Computed values

formula  space group  case  functional  remark  result  experiment
rock-salt strontium oxide  Fm$\bar{3}$m, cubic  -  GW (G₀W₀@PBE)  -  calculated band gap 5.09 eV  band gap 5.8 eV
NiCo$_{2}$Te$_{4}$  Fd$\bar{3}$m, cubic  -  DFT-LDA  -  ν (Hill average) 0.317; longitudinal wave velocity of the polycrystalline aggregate 4.532 km s⁻¹; isotropic aggregate V$_{S}$ 2.347 km s⁻¹; Debye temperature from elastic constants 287.0 K  -
Zr5CN4  C2/m  -  GGA-PBEsol  -  average volume per atom 12.0 Å³/atom  -
Na4Ag4SeSTe2  I4mm  +3.6% biaxial strain in the (001) plane, other dimensions held  HSE06@PBE  -  calculated E$_{g}$^dir 0.884 eV  -
Al2GeO5  Pnma  -  GGA-PBEsol  -  formation energy -2.56 eV atom⁻¹  -
BaIn$_{4}$Si$_{3}$  P4/mmm, tetragonal  -  GGA-PBE  -  average volume per atom 26.4 Å³/atom  -
AsVSe$_{4}$  P$\bar{6}$m2, hexagonal  -  PET-OMat-S (machine-learned potential)  doubtful: it includes the strain energy of another functional's geometry  formation energy -0.20 eV atom⁻¹  -
Mn$_{3}$Fe$_{3}$Ge$_{2}$  P$\bar{6}$m2, hexagonal  [0001] axis strained uniaxially by -4.5%  GGA-PBEsol  -  magnetic moment 1.28 μB/atom  -
YCo2Ge2  I4/mmm  -  GGA-PBEsol  -  ρλ figure of merit for c-axis transport 10.05 10⁻¹⁶ Ω m²  -
HfZr3O8  Amm2  -2% biaxial strain in the (001) plane  PET-MAD-S 1.6+D3(BJ) (machine-learned potential)  -  average volume per atom 10.8 Å³/atom  -
InSc$_{3}$O$_{6}$  Pm, monoclinic  -  SevenNet-0 (machine-learned potential)  without LO-TO splitting  maximum zone-center phonon frequency (no LO-TO splitting) 656 cm^-1  -
MnBi2Te4  -  sheet, +3% biaxial strain in its plane  RPBE  -  E$_{vac}$ − E$_{VBM}$ 4.92 eV  -
SnSiO$_{4}$  Cmmm, orthorhombic  +3% (001) biaxial strain, out-of-plane dimension fixed  rigid-ion Morse (force field)  -  frequency of the lowest Γ-point optical mode (negative values denote imaginary frequencies) -238.6 cm^-1  -
Na$_{2}$CuP  Cmcm, orthorhombic  -  PET-MAD-S 1.6 (machine-learned potential)  -  average volume per atom 19.3 Å³/atom  volume 20.05 Å³/atom (diffraction)
Rh$_{2}$AuAg  P2/m, monoclinic  in the unit cell of Pt$_{2}$AuAg  AM05  -  near-Fermi-level density of states (DOS, window half-width ≈ 0.2 eV) 1.489 states/eV per atom; average band velocity magnitude at E$_{F}$ 2.964 10⁵ m/s; maximum site-projected spin moment 0.001 μB  -
Sr4Mn6SO16  Fmm2  -  PBE+U  -  average volume per atom 15.9 Å³/atom  -
Ti$_{2}$CoCu  P4/mmm, tetragonal  under +4.5% shear between [100] and [001]  BLYP  doubtful  maximum site-projected spin moment 0.155 μB  -
willemite-II Si3N4  I-43d  -3% biaxial strain in the (111) plane  GGA-PBE  -  calculated E$_{g}$^dir 4.096 eV  unstrained Si3N4 (c (cubic), Fd-3m): band gap 4.8 eV
SnSiC$_{2}$  R3m, rhombohedral  -  PBE+D3(BJ)  -  calculated E$_{g}$^dir 2.199 eV  -
WMoCo$_{6}$  P$\bar{6}$m2, hexagonal  [11$\bar{2}$0] axis strained uniaxially by +1.5%  GGA-PBE  -  average volume per atom 11.6 Å³/atom  -
MgFe$_{2}$O$_{4}$ (magnesium ferrite)  I4$_{1}$/amd, tetragonal  [100] axis strained uniaxially by -1.6%  PET-OMat-S (machine-learned potential)  doubtful  strain energy E$_{s}$ 1.656 meV atom⁻¹; applied uniaxial stress (σ > 0 for tension) -2.906 GPa  -
In$_{2}$SbP  P$\bar{4}$m2, tetragonal  in the unit cell of In$_{2}$AsP  GGA-PBE  -  frequency of the lowest Γ-point optical mode (negative values denote imaginary frequencies) 28.42 cm^-1  -
antifluorite Na2Se  Fm-3m  +1% biaxial strain in the (110) plane  GGA-PBEsol  -  average volume per atom 26.1 Å³/atom  unstrained Na2Se (Fm-3m): volume 26.31 Å³/atom (diffraction)
In$_{2}$Ga$_{3}$AlN$_{6}$  P3m1, trigonal  -  GGA-PBEsol  doubtful: it includes the strain energy of another functional's geometry  formation energy -0.49 eV atom⁻¹  -